DFT results

Formula	Space group	Case	Method	Remark	Result	experiment
ReHfSi	No. 189	-	r²SCAN, for the best-conducting or the mean polarisation	-	lowest plasmon energy (best-conducting or mean polarization) 21.81 eV	-
Pd$_2$MgNa	No. 123	-	r2SCAN	-	phonon-limited resistivity along the most conductive direction at 300 K 2.61 μΩ-cm; electrical resistivity anisotropy ratio (max/min) 1.58; phonon-limited resistivity at 77 K from the Ziman formula (r2SCAN) 0.58 μΩ-cm; temperature coefficient of the phonon-limited resistivity at 300 K in r2SCAN 0.35 % per K; electron transport lifetime τ$_{tr}$ at 300 K (Drude model, r2SCAN) 41.4 fs; ħω_p (r²SCAN) 6.31 eV	-
BiLi$_3$Br$_6$	No. 157	-	r2SCAN	without LO-TO splitting	highest phonon wavenumber at q = 0 (without LO–TO splitting) 336 cm^-1	-
CuFeSe2	I-42d	-	r2SCAN	-	m$_h$* along the heaviest direction 1.40 m_0; vertical energy spacing from the valence band edge to the next band below 0.09 eV; minimum energy separation to the next conduction band for states near the CBM 0.06 eV; closest approach in energy of the top valence band to the next lower band around the VBM 0.01 eV	-
MoGeSi	No. 129	-	PBEsol	-	phonon-limited resistivity along the most conductive direction at 300 K 15.06 μΩ-cm; electrical resistivity anisotropy ratio (max/min) 1.38; electron-phonon resistivity at 77 K in the Ziman approximation 1.67 μΩ-cm; temperature coefficient of resistivity (TCR) due to electron-phonon scattering at 300 K 0.41 % per K; electron momentum relaxation time at 300 K (Drude model) 48.9 fs; PBEsol plasma energy 2.33 eV	-
K2LiPb6	P-3m1	-	r2SCAN	-	theoretical energy band gap 0.00 eV	-
Ga$_2$BaSe$_2$S$_2$	No. 66	temperature: 300	Boltzmann equation in PET-MAD, on a structure that the potential relaxed and DFT didn't	-	mean phonon thermal conductivity κ$_{ph}$ at 300 K from the Peierls-Boltzmann equation with a learned interatomic potential 2.43 W m⁻¹ K⁻¹; κ$_L$ along the highest-κ$_L$ direction (BTE, MLIP, 300 K) 3.70 W m⁻¹ K⁻¹; lowest directional lattice thermal conductivity at 300 K from the Boltzmann transport equation with a machine-learning interatomic potential 1.65 W m⁻¹ K⁻¹; κ$_{ph}$ anisotropy ratio (max/min, 300 K, MLFF + BTE) 2.25; mean phonon thermal conductivity κ$_{ph}$ at 300 K for isotopically pure material (Boltzmann transport, machine-learned force field) 2.47 W m⁻¹ K⁻¹; average phonon linewidth as a percentage of frequency at 300 K from a BTE calculation with a machine learning potential (MLP) 2.2 %	-
tetragonal FeMnAs	No. 129	-	r2SCAN	-	cell volume per atom 14.7 Å³/atom	volume = 14.00 Å³/atom (diffraction)
lanarkite-type MoPb$_2$O$_5$	-	-	PBEsol	-	formation energy from the elements -1.66 eV per atom	formation enthalpy = -1.651 eV/atom (298.15 K, solution calorimetry)
Al$_2$Cd$_3$Ag$_{12}$Mg$_3$	No. 155	-	PBEsol	-	magnetic moment per atom 0.00 μB/atom	-
Y2POF	P-3m1	-	r²SCAN+rVV10	-	formation energy from the elements -3.17 eV per atom	-
Na2SeO4	Fddd	temperature: 300	r2SCAN	-	fractional four-phonon contribution to the inverse lifetime of heat-carrying phonons at 300 K from Boltzmann transport theory at the r2SCAN level 22 %; phonon mean free path at 50% cumulative lattice thermal conductivity at 300 K (BTE, r2SCAN) 9.3 nm	-
HgBiAgI$_6$	No. 146	-	HSE06	-	theoretical energy band gap 2.29 eV	-
RbTeO$_3$	No. 225	-	HSE06	-	theoretical min. direct gap 2.12 eV; density ρ 6.22 g/cm³	-
Li$_2$ICl	No. 227	-	HSE06, on the structure from r²SCAN+rVV10	-	ion-clamped dielectric constant from the HSE06 hybrid functional 3.45	-
Ga$_6$PtSr	No. 123	-	r²SCAN+rVV10, from the Fermi surface	-	average plasma frequency ω$_p$ 5.41 eV	-
TaMg$_2$N$_3$	No. 9	-	r²SCAN+rVV10	-	formation energy from the elements -1.37 eV per atom	-
Ga$_4$ZnAs$_4$Te	No. 44	-	r2SCAN	-	magnetic moment per atom 0.00 μB/atom	-
TiTl$_2$F$_6$	No. 164	-	r2SCAN	-	magnetic moment per atom 0.00 μB/atom	-
monoclinic LaBO$_3$	-	temperature: 300	r2SCAN	-	fractional four-phonon contribution to the inverse lifetime of heat-carrying phonons at 300 K from Boltzmann transport theory at the r2SCAN level 19 %	-
TcW$_4$	No. 87	-	r2SCAN	-	density ρ 17.74 g/cm³; E$_{compound}$ − E$_{competing}$ phases 29 meV per atom; cohesive energy per atom 7.60 eV per atom; density of states at the Fermi level 0.66 per eV per atom	-
SnWO3F2	P1	-	r²SCAN with independent particles and HSE06's gap	-	ε$_∞$ (IPA) 4.16; variation of the optical absorption onset with polarisation 0.29 eV; photovoltaic efficiency limit for an absorber thickness of 500 nm 0.2 %; abs. coeff. (589 nm) 0.00 per μm	-
PdNb	No. 123	-	r2SCAN	-	formation energy from the elements -0.30 eV per atom	-
TaAlO$_4$	No. 109	-	r2SCAN	-	formation energy from the elements -3.17 eV per atom	-
YbGaSn	P63/mmc	-	r2SCAN	-	r2SCAN electron-phonon resistivity at 300 K in the lowest-resistivity direction 28.34 μΩ-cm; resistivity anisotropy ρ$_{max}$/ρ$_{min}$ (r2SCAN) 1.98; phonon-limited resistivity at 77 K from the Ziman formula (r2SCAN) 6.77 μΩ-cm; temperature coefficient of the phonon-limited resistivity at 300 K in r2SCAN 0.347 % per K; electron transport lifetime τ$_{tr}$ at 300 K (Drude model, r2SCAN) 32.7 fs; ħω_p (r²SCAN) 2.10 eV	-
SrRa	No. 221	-	anisotropic Eliashberg theory in PBEsol	-	T$_c$ (aniso. Eliashberg) 0.0 K	-
Li2BiInS4	C2/c	-	r2SCAN	-	cell volume per atom 20.3 Å³/atom	-
InIrNbLi	No. 216	-	HSE06	-	theoretical min. direct gap 1.59 eV	-
TlSb(AsO4)2	P-3, no. 147	-	HSE06	-	theoretical energy band gap 3.56 eV	-
MgZrN2	R-3m	-	r2SCAN	-	Fröhlich polaron coupling constant α$_e$ of conduction-band electrons 0.95; Fröhlich polaron binding energy for electrons 76.1 meV; average energy of the polar LO modes 79 meV; high-frequency dielectric constant ε$_∞$ used in the polaron model 7.69; static dielectric constant ε$_0$ in the Fröhlich polaron model 49.2	-
Ga$_2$AuLi	No. 225	-	the learned potential PET-MAD, at its own relaxed structure and not DFT's	-	MLIP-relaxed volume 15.65 Å³/atom; formation energy from a machine learning potential at its own optimized geometries -0.313 eV per atom; energy relative to competing phases from a machine-learning potential at its own optimized geometries 73 meV per atom	-
NaBiTi2O6	P4mm	-	r2SCAN	-	cell volume per atom 12.6 Å³/atom	-